Simulation summary

| compound | space group | system | functional | heat of formation [eV/atom] | observed |
|---|---|---|---|---|---|
| Fr$_{2}$TlBr$_{5}$ | P4/mmm | - | DFT-r2SCAN | -1.34 | - |
| Cs$_{2}$GeI$_{2}$Cl$_{4}$ | I4/mmm | - | r²SCAN+rVV10 | -1.46 | - |
| K2SnBr6 | R3 | - | r²SCAN+rVV10 | -1.26 | K2SnBr6 (P21/c): formation enthalpy -1214 kJ/mol (at 298 K, by solution calorimetry) |
| Na$_{2}$NiAlF$_{7}$ | Imma | - | r²SCAN+U | -3.17 | - |
| CrNiRh | Imma | - | DFT-r2SCAN | -0.06 | - |
| V$_{3}$O$_{7}$ | Cc | - | r²SCAN+U | -2.31 | V3O7 (C2/c): formation enthalpy -2327.9 kJ/mol (298 K) |
| Li7CuFe2O10 | P-1 | - | r²SCAN+U | -1.66 | - |
| BaBi2O4 | I4/mmm | - | r²SCAN+rVV10 | -1.75 | - |
| Pd$_{2}$Si | Pnma | - | DFT-r2SCAN | -0.68 | Pd2Si (P-62m): formation enthalpy -240.2 kJ/mol |
| Cs2SiF6 | P-3m1 | - | DFT-r2SCAN | -3.42 | Cs2SiF6 (Fm-3m): formation enthalpy -2801 kJ/mol (298 K) |
| Ti$_{2}$NbRu | Fm$\bar{3}$m | - | DFT-r2SCAN | -0.27 | - |
| YMn2B2 | I4/mmm | ISPIN = 1 | DFT-r2SCAN | -0.19 | - |
| Sn2AsSe | P4/mmm | - | DFT-PBE | -0.21 | - |
| MnThI$_{6}$ | C2/m | - | r²SCAN+U | -1.17 | - |
| Pb$_{2}$MgF$_{6}$ | P3m1 | - | r²SCAN+rVV10 | -2.98 | - |
| Ca(OH)$_{2}$-II | - | - | r²SCAN+rVV10 | -2.04 | Ca(OH)2 (portlandite, P-3m1): formation enthalpy -985.2 kJ/mol, or -2.042 eV/atom (298.15 K) |